Calculated properties

crystal & symmetry & system & method & remark & ionization potential [eV] & lab value \\
\hline
orthorhombic MgSiN2 & Pna2_1, No. 33 & (010)-oriented surface, d_slab = 6.5 Å & PBE & - & 5.40 & - \\
WMoSe4 & Pmma, No. 51 & atomically thin sheet, thickness 1 layer & r2SCAN+rVV10 & - & 5.46 & - \\
Hg2ZnS2Se & P3m1, No. 156 & (11-20)-oriented surface, d_slab = 8.3 Å & r2SCAN+D3(BJ)-ATM & - & 5.91 & - \\
GaAl2P2As & Imm2 & (010) surface, 3.9 Å film & LDA & - & 5.83 & - \\
MgZnF4 & Cmmm, No. 65 & (100)-oriented surface, d_slab = 12.9 Å & optB88-vdW & - & 9.46 & - \\
WSSe & R3m, No. 160 & atomically thin sheet, 3-layer & RPBE & doubtful & 3.63 & - \\
zircon-type BiVO4 & - & (110)-oriented surface, d_slab = 7.7 Å & r2SCAN+rVV10 & - & 7.72 & - \\
Mg2ZnCl6 & - & atomically thin sheet & PBE+D3(BJ) & - & 7.90 & - \\
CdHgZnTe3 & Imm2, No. 44 & (010)-oriented surface, d_slab = 9.0 Å & LDA & - & 5.23 & - \\
W3Se4S2 & - & atomically thin sheet & HSE06 & - & 5.67 & - \\
Al2PAs & R3m, No. 160 & (11-20)-oriented surface, d_slab = 15.8 Å & PBEsol & - & 5.49 & - \\
zinc blende SnGe & - & (110)-oriented surface, H-capped slab of thickness 4.4 Å & optB88-vdW & - & 5.14 & - \\
InGa3Se4 & - & atomically thin sheet & PBE+D3(BJ) & doubtful & 5.90 & - \\
Sn2S3Se & Pm, No. 6 & atomically thin sheet, 3-layer & PBE+D3(BJ) & doubtful & 6.18 & - \\
LiH & Fm-3m, No. 225 & (110)-oriented surface, d_slab = 8.5 Å & HSE06 & - & 5.06 & - \\
Ga4Te3S & - & atomically thin sheet & PW91 & doubtful & 5.59 & - \\
MgZnTe2 & R3m, No. 160 & (11-20)-oriented surface, d_slab = 6.6 Å & PBE0@PBE & - & 6.31 & - \\
InSbSe3 & R3m & sheet, 2 layers & vdW-DF-cx & doubtful & 5.01 & - \\
4H-GaSe & - & atomically thin sheet, thickness 1 layer & PBE0@PBE & - & 6.67 & GaSe (P-6m2): ionisation energy 5.4 eV (ultraviolet photoemission in ultrahigh vacuum) \\
diamond cubic Si & Fd-3m, No. 227 & (001)-oriented surface, H-capped slab of thickness 20.5 Å & LAK & - & 5.12 & - \\
MgSn3O4 & Pmm2 & sheet, 1 layer & HSE06@PBE & doubtful & 6.03 & - \\
zinc blende BP & - & (110)-oriented surface, d_slab = 9.6 Å & HSE06 & - & 6.07 & - \\
InGaSeTe & P3m1 & sheet, 2 layers & HSE06@PBE & doubtful & 5.61 & - \\
GaAlO3 & R-3, No. 148 & (10-11)-oriented surface, d_slab = 4.0 Å & PBEsol & - & 6.22 & - \\